DFT results

Na<sub>2</sub>BaPb<sub>2</sub>TeSe<sub>3</sub> (R3m) by r2SCAN+rVV10 → volume per atom 30.7 Å³ per atom
manganese(II) aluminate spinel (Fd-3m) by r2SCAN+U+rVV10 → volume per atom 9.8 Å³ per atom
RuOsTe<sub>4</sub> (P2<sub>1</sub>/c) by r2SCAN+rVV10 → volume per atom 22.0 Å³ per atom
TlScS<sub>2</sub> (R-3m) by r²SCAN → volume per atom 23.3 Å³ per atom
barium ozonide (BaO<sub>6</sub>) (Ccce) by r2SCAN+rVV10 → volume per atom 14.3 Å³ per atom
calcium ferrite-type strontium indium oxide by r2SCANh → volume per atom 13.2 Å³ per atom; vs lab value: volume = 13.10 Å³/atom (diffraction)
Ac<sub>4</sub>FeAl<sub>3</sub>O<sub>12</sub> (Im-3m) by r2SCAN+U → volume per atom 11.8 Å³ per atom
MoTeO<sub>6</sub> (P-1) by r2SCAN+U → volume per atom 12.1 Å³ per atom